NbCo8 (I4/mmm, #139) was studied in SevenNet-0 (machine-learned potential), where its atomic volume equals 11 A^3/atom. Within PBEsol, Cu7Cd (Fm-3m, #225) (uniaxial strain ∥ [001]: -0.75%) is found to have an atomic volume of 12 A^3/atom. Within PET-MAD-S 1.6 (machine-learned potential), MgTl2CdF6 (P4/mmm) (at 6 GPa) is found to have an atomic volume of 14 A^3/atom. BeZnSnGeP4 (C2, #5) was studied in r2SCAN, where its atomic volume equals 20 A^3/atom. Within r2SCAN, AuIn5 (Cmmm, #65) is found to have an atomic volume of 24 A^3/atom. YMn3Ga9 (C2/m, #12) (uniaxial strain ∥ [001]: -1.5%) was studied in PET-OMat-S (machine-learned potential), where its atomic volume equals 16 A^3/atom. Hf2ZrSiC4 (P3m1, #156) (P3m1 configuration, 10% heteroatomic pairs) was studied in SevenNet-0 (machine-learned potential), where its atomic volume equals 14 A^3/atom. Within r²SCAN+D3(BJ), SnPt3Te8 (P-3m1, #164) is found to have an atomic volume of 26 A^3/atom. C2H4N2O2 (P2_1/c, #14) was studied in MACE-MPA-0+D3(BJ) (machine-learned potential), where its atomic volume equals 10 A^3/atom. As measured, C2H4N2O2 (P21/c) has a volume of 8.97 Å³/atom (100 K, diffraction). Within LDA, GeH2F2 (C2/m, #12) (remark: doubtful: it relaxed to a cell whose proportions differ from the given one's by over 8%) is found to have an atomic volume of 12 A^3/atom. Hf4CrN4 (I4/m, #87) was studied in r2SCAN, where its atomic volume equals 12 A^3/atom. Within r2SCAN, Ba2Au6SiGe (P4mm) (at 4 GPa) is found to have an atomic volume of 22 A^3/atom. CeV2 (P6/mmm, #191) was studied in PBEsol, where its atomic volume equals 18 A^3/atom. CoNiW2P4 (P-3m1) was studied in PBEsol, where its atomic volume equals 13 A^3/atom. In3GaAsSb3 (Pm, #6) was studied in r2SCAN, where its atomic volume equals 32 A^3/atom. Within r²SCAN+rVV10, CuSc2AlO5 (P3m1) is found to have an atomic volume of 11 A^3/atom.